Calculations on orthorhombic As2PbS4 (Pnma) (-1.5% uniaxial strain along [001]) with PET-MAD-S 1.6 (machine-learned potential) yield an atomic volume of 23.8 A^3/atom. As measured, unstrained As2PbS4 (Pnma) has a volume of 23.16 Å³/atom (diffraction). With SevenNet-0 (machine-learned potential), we obtain for monoclinic ordered GaP0.75As0.25 (Cm) an atomic volume of 21.5 A^3/atom. Calculations on W2CoNi (P4/mmm) with PET-OMat-S (machine-learned potential) (remark: not the ground state) yield an atomic volume of 13.5 A^3/atom. Calculations on Co2Ni2Cu (R3m) (+0.75% biaxial strain in the (0001) plane) with LDA yield an atomic volume of 10.3 A^3/atom. Calculations on tetragonal iridium oxide (IrO2) (P42/mnm) (-3% biaxial strain in the (001) plane) with PET-OMAD-S (machine-learned potential) yield an atomic volume of 10.1 A^3/atom. In experiments on unstrained IrO2 (P42/mnm), the volume is 10.68 Å³/atom (diffraction). Calculations on h-BN (P63/mmc) (-4.5% biaxial strain in the (0001) plane) with r2SCAN+rVV10 yield an atomic volume of 8.0 A^3/atom. Experiment gives unstrained BN (P63/mmc) a volume of 9.04 Å³/atom (diffraction). Calculations on tetragonal GeO8SiZr2 (I-4) with PBE yield an atomic volume of 10.5 A^3/atom. With PBE, we obtain for 27R-CSi (-1.5% uniaxial strain along [1-100]) an atomic volume of 10.4 A^3/atom. In experiments on unstrained CSi (27-layer polytype, R3m), the volume is 10.34 Å³/atom (diffraction). Calculations on rhombohedral Hg2S6SeZn5 (R3m) (-0.75% biaxial strain in the (0001) plane) with WC yield an atomic volume of 21.4 A^3/atom. With r2SCAN+D3(BJ), we obtain for trigonal Se (P3221) an atomic volume of 26.7 A^3/atom. As measured, Se (P3221) has a volume of 27.26 Å³/atom (diffraction). With PBEsol, we obtain for h-NSc (P63/mmc) (started as wurtzite) an atomic volume of 13.1 A^3/atom. Experimentally, NSc (Fm-3m) has a volume of 10.94 Å³/atom (diffraction). Calculations on rhombohedral LiNaNbO6Ta (R3) with PBE yield an atomic volume of 11.7 A^3/atom.